crystal	symmetry	case	functional	volume [Å³ per atom]	observed
lead(II,IV) oxide	P2₁/c	-	LDA	17.4	Pb3O4 (Pbam): volume 18.12 Å³/atom (5 K, diffraction)
HfSn3S3Se5	P3m1	-	SevenNet-0+D3(BJ) (machine-learned potential)	23.8	-
CsIn₄Cl₅	I4/m	-	PET-OMAD-S (machine-learned potential)	32.8	-
KMnF₂Cl₂	P4/mmm	-	PBEsol	19.7	-
TaHf₂Mo₃Al₂	C2	-	r2SCAN+D3(BJ)-ATM	16.9	-
Lu₂In	P6₃/mmc	-	HSE06	26.7	-
α-silver gallium oxide	R3̄m	-	OFR2	11.9	AgGaO2 (Pna21): volume 13.59 Å³/atom (293 K, diffraction)
Ca2GeO4	Ama2	-	vdW-DF-cx	13.3	Ca2GeO4 (Pnma): volume 14.46 Å³/atom (295 K, diffraction)
Hf₄ON	Cmmm	-	PBEsol	15.1	-
LaYH₄	P4/nmm	2 + 2 superlattice	SevenNet-l3i5 (machine-learned potential)	13.4	-
HgCN2	P21/c	-	rVV10	15.7	volume 15.25 Å³/atom (diffraction)
delta-Al₃Ni₂	-	-	MACE-MPA-0 (machine-learned potential)	13.9	-